Simulation summary

HSE06 run on Rb₂Te₂ [P-62m] finished: computed least direct gap = 1.73 eV
PBE0 run on CdV₂O₆ (cadmium metavanadate) [C2/m] finished: computed least direct gap = 5.07 eV, density = 3.97 g/cm³; vs lab value: density = 4280 kg/m³
HSE06 run on NbBr₂F₂ [Immm] finished: computed least direct gap = 3.00 eV
r²SCANh run on AgSn₂Se₂I [R3m] finished: computed least direct gap = 1.87 eV, density = 5.61 g/cm³
HSE06 run on CaSnI4 [Pmm2] finished: computed least direct gap = 2.04 eV, computed band gap with spin-orbit coupling = 1.78 eV
HSE06 run on Li2ThN2 [P-3m1] finished: computed least direct gap = 3.44 eV, density = 7.08 g/cm³, energy above competing phases = -116 meV/atom; vs lab value: Li2ThN2 (P-3): density = 6.98 g/cm³ (X-ray density)
r²SCAN+rVV10 run on Ba₃H₂S₂Br₄ [R3m] finished: computed least direct gap = 4.08 eV
optB86b-vdW run on SnICl [Pnma] finished: computed least direct gap = 2.41 eV
HSE06 run on Sc₂Ta₄O₂Se₁₁ [C2/m] finished: computed least direct gap = 0.22 eV
HSE06 run on RbAg₃TeSe [C2/m] finished: computed least direct gap = 0.90 eV
HSE06 run on LiAsTe₂ [Cc] finished: computed least direct gap = 0.85 eV
HSE06 run on GaSe (gallium monoselenide) [P-3m1] finished: computed least direct gap = 1.67 eV; vs lab value: GaSe (ε, P-6m2): smallest direct gap = 2.13 eV (single crystal, 4.2 K, magneto-optical absorption)
HSE06 run on CuAlBr₄ (cuprous aluminum tetrabromide) [P-42c] finished: computed least direct gap = 4.11 eV; vs lab value: optical gap = 4.39 eV (powder, diffuse reflectance onset)
HSE06 run on SbSBr (antimony sulfide bromide) [Pmmn] finished: computed least direct gap = 1.15 eV; vs lab value: SbSBr (Pnma): band gap = 2.2 eV (single crystal, photoconductivity spectrum)
HSE06 run on RbAuS2 [P4/mbm] finished: computed least direct gap = 2.57 eV
HSE06 run on RbAlGe2Te6 [P1] finished: computed least direct gap = 1.74 eV